Calculated properties

PBEsol run on In2AsP [P4/mmm] finished: volume = 21.4 Å³/atom
r2SCAN run on TiMnO3-II, at a pressure of 7.5 GPa finished: volume = 10.3 Å³/atom [observed: TiMnO3 (R-3) at ambient pressure: volume 10.89 Å³/atom (diffraction)]
r2SCAN+D3(BJ) run on C2H4Sb4 [Cc] finished: volume = 20.0 Å³/atom
SevenNet-l3i5 (machine-learned potential) run on NiCo4Ge2 [R-3m] finished: volume = 12.4 Å³/atom
GFN1-xTB (tight binding) run on Ti4C5 [I4/m] finished: volume = 10.6 Å³/atom
rVV10 run on C6H8Al2O4 [P-1], at a pressure of 6 GPa finished: volume = 8.2 Å³/atom
PET-MAD-S 1.6+D3(BJ) (machine-learned potential) run on CaAt2 [P-3m1] finished: volume = 41.9 Å³/atom
r2SCAN run on Al3GaN3P [Pm] finished: volume = 12.7 Å³/atom
LDA run on PtS [P42/mmc], biaxially strained by +0.75% in the (001) plane finished: volume = 18.2 Å³/atom [observed: unstrained PtS (P42/mmc): volume 18.36 Å³/atom (diffraction)]
r2SCAN run on rhombohedral KNbO3 [R3m], -4.5% biaxial strain in the (11-20) plane finished: volume = 12.3 Å³/atom [observed: unstrained KNbO3 (P4mm): volume 12.98 Å³/atom (diffraction)]
PBEsol run on rock salt CdO, uniaxially strained by +0.75% along [001] finished: volume = 13.1 Å³/atom [observed: unstrained CdO (Fm-3m): volume 12.94 Å³/atom (diffraction)]
GFN1-xTB (tight binding) run on ZrMo3S8 [Imm2] (remark: doubtful: it relaxed to a cell whose proportions differ from the given one's by over 8%) finished: volume = 18.7 Å³/atom
PET-OMat-S (machine-learned potential) run on IrSiP [Pmn21] finished: volume = 15.4 Å³/atom
r2SCAN+SOC run on Ti2RuNiBi2 [I-42d], -0.8% biaxial strain in the (001) plane finished: volume = 19.1 Å³/atom
PBEsol run on Ba6Zn2HgIn3 [Immm] finished: volume = 34.7 Å³/atom
PBEsol run on Co2Al2Cu3 [I4mm] finished: volume = 11.5 Å³/atom
EAM (force field) run on Co2Ni2CuAl5 [P2/m] finished: volume = 13.3 Å³/atom
r2SCAN run on Cs2SnCl4I2 [I4/mmm] finished: volume = 36.7 Å³/atom
PET-OMat-S (machine-learned potential) run on Co3PdNi4 [C2/m], at 10 GPa finished: volume = 10.8 Å³/atom
PBEsol run on NiMoF6 [R-3] finished: volume = 12.7 Å³/atom
r2SCAN run on CsCr5Se8 [C2/m], at a pressure of 1 GPa finished: volume = 22.0 Å³/atom
vdW-DF-cx run on MgY3Ga2 [P4/mmm] finished: volume = 23.4 Å³/atom
PBEsol run on K2BaPtO4 [I-4m2], +2% biaxial strain in the (001) plane finished: volume = 17.5 Å³/atom
SCAN run on KMnSb [P4/nmm] finished: volume = 29.1 Å³/atom [observed: volume 29.00 Å³/atom (diffraction)]